* Nb5RuSiGe (Pmm2), 1 + 1 superlattice: HSE06 theoretical band gap 0.00 eV
* WRe4Al (F-43m, cubic): HISS+SOC theoretical band gap 0.00 eV
* Pb2Bi2S5, nanosheet, two layers, turned 180°, S over S: TASK theoretical band gap 1.79 eV
* Hf2Ti2PdCu (Cmm2, orthorhombic), 2 + 2 superlattice: PBEsol+DMFT theoretical band gap 0.00 eV
* PdCd4Au2 (P-4m2): PBEsol theoretical band gap 0.00 eV
* Rb2InGaAs2H2 (P3m1, trigonal), 3 + 3 superlattice: PBEsol theoretical band gap 0.19 eV
* Cs2Cd2PBi (P4mm, tetragonal): revTPSS theoretical band gap 0.00 eV
* Na2SrCaSb2 (P-4m2, tetragonal), 2 + 2 superlattice: HSE06 theoretical band gap 2.19 eV
* NaLiCa2Cl6 (R3, rhombohedral), 2 + 2 superlattice: MN12-SX theoretical band gap 6.46 eV
* CaRhSi (P4/nmm, tetragonal): PBEsol+DMFT theoretical band gap 0.00 eV
* Nb4Mn3Fe (Pmmm, orthorhombic): SCAN+rVV10 theoretical band gap 0.00 eV
* Pb2SeS (R-3m, rhombohedral), 1 + 1 superlattice: WC theoretical band gap 0.31 eV [observed: PbS0.5Se0.5 (alloy, Fm-3m): band gap = 0.33 eV (300 K)]
* Te2As2S, nanosheet: sX-LDA theoretical band gap 1.12 eV
* VSeS (P-3m1), 2 + 2 superlattice: rev-vdW-DF2 theoretical band gap 0.00 eV
* In2Ga2P2AsSb (C2, monoclinic), 1 + 1 superlattice: HSE06 theoretical band gap 1.01 eV
* Zr6CdIn (Pm-3, cubic), 1 + 1 superlattice: LDA theoretical band gap 0.00 eV
* WRh2Ni (I4/mmm): r²SCAN theoretical band gap 0.00 eV
* Ba2CuO3 (Immm): PBEsol+DMFT theoretical band gap 0.00 eV
* Hf4Au2AlIn (P4/mmm), 1 + 1 superlattice: LDA theoretical band gap 0.00 eV
* Ti4CO2N (P4/mmm, tetragonal), 1 + 1 superlattice: LDA theoretical band gap 0.00 eV
* TiW2N (P4/nmm, tetragonal): HSE06 (remark: doubtful: the cell isn't fully relaxed) theoretical band gap 0.00 eV
* Zr8NiPtGa2 (P422, tetragonal): r²SCAN theoretical band gap 0.00 eV
* Ni3GeTe2, nanosheet, two layers, parallel, Te over Te: MS-B86bl theoretical band gap 0.00 eV
* wolframite-type MgMoO4 (P2/c, monoclinic): r2SCAN0 theoretical band gap 4.94 eV [observed: MgMoO4 (C2/m): band gap = 4.97 eV (single crystal, optical absorption edge)]
* Ni2B (P63/mmc, hexagonal): HSE06 theoretical band gap 0.00 eV [observed: Ni2B (I4/mcm): band gap = 0 eV (metallic, no gap)]
* Hf4In (Immm, orthorhombic): v2-sregTM theoretical band gap 0.00 eV
* ScN (P42/mnm, tetragonal): evGW@r2SCAN theoretical band gap 3.49 eV [observed: ScN (rock salt, Fm-3m): band gap = 1.2 eV (ARPES)]
* Li4Ag (I4/m, tetragonal): LDA theoretical band gap 0.00 eV
* MoW (P4/nmm), 4 + 4 superlattice: LDA theoretical band gap 0.00 eV
* YLuTa2N4 (P-6m2, hexagonal), 2 + 2 superlattice: r²SCAN theoretical band gap 0.00 eV
* Ca2PdIrIn (Pmmn, orthorhombic), 2 + 2 superlattice: SOGGA11 theoretical band gap 0.00 eV
* VGe2 (I4/mmm, tetragonal): r2SCAN+SOC theoretical band gap 0.00 eV